rev-vdW-DF2 run on ZrTiPd intermetallic (space group No. 129) finished: mean atomic volume = 18 A^3/atom
GGA-PBEsol run on barium bismuth sulfide (Ba2Bi2S5) (space group No. 12) finished: calculated band gap E_g = 1.4 eV
GGA-PBEsol run on NiAs-type barium oxide (space group No. 194), -1% biaxial strain in the (11-20) plane finished: lowest q = 0 optical phonon frequency ν_opt (minus sign if imaginary) = 83.30 cm^-1
HSE run on Mg2SiSe4 (space group No. 227), at 1.5 GPa finished: mean atomic volume = 22 A^3/atom
PET-MAD-S 1.6 (machine-learned potential) run on RbPCl6 (space group C2/m) finished: mean atomic volume = 29 A^3/atom
GGA-PBEsol run on sodium silver bromide (Na2AgBr3) (space group No. 71) finished: conduction-band effective mass = 0.28 m_e
PET-OMat-S (machine-learned potential) run on barium palladium germanide (BaPdGe2) (space group No. 166) finished: Voigt–Reuss–Hill shear modulus = 20.53 GPa, isotropic Young's modulus in the Voigt–Reuss–Hill (VRH) scheme = 55.11 GPa, elastic stiffness c11 = 106.0 GPa, elastic stiffness c12 = 63.97 GPa, elastic stiffness c13 = 29.34 GPa, elastic stiffness c33 = 82.70 GPa
r²SCAN run on InGa2Zn intermetallic (space group No. 166) finished: density ρ = 6.763 g/cm³, mean nearest-neighbour (NN) spacing = 2.724 Å, lattice parameter a = 3.353 Å, cell length c = 24.18 Å, Zn-site bond length averaged over the 12 nearest neighbours = 3.002 Å
r2SCAN+D3(BJ) run on WCl6 (tungsten hexachloride) (space group No. 148), at 8 GPa finished: lowest q = 0 optical phonon frequency ν_opt (minus sign if imaginary) = 122.4 cm^-1
LDA run on titanium manganese rhodium germanide (TiMnRhGe) (space group No. 216) (remark: without LO-TO splitting) finished: ω_max(Γ) = 261 cm^-1
DD-r2SCANH run on TlHGeF6 (space group No. 1) finished: calculated direct band gap = 9.046 eV
GFN1-xTB (tight binding) run on Ge5C (space group I-4m2) finished: mean atomic volume = 20 A^3/atom
r²SCAN run on MgCaO2 (space group R-3m), -2.4% biaxial strain in the (0001) plane finished: strain component in the direction normal to (0001) = 1.120 %
GGA-PBEsol run on AgCr2BiCl8 (space group I422) (remark: not the ground state) finished: mean atomic volume = 23 A^3/atom
PET-OMAD-S (machine-learned potential) run on rock-salt SrO (space group Fm-3m) (remark: without LO-TO splitting) finished: ω_max(Γ) = 195 cm^-1 [measured: highest zone-centre phonon 224 cm⁻¹]
OFR2 run on Pt2CuGa (space group I4/mmm) finished: density of states N(E) averaged over approximately E_F ± 0.2 eV = 0.253 states/eV per atom, Fermi velocity averaged over the Fermi surface = 9.559 10⁵ m/s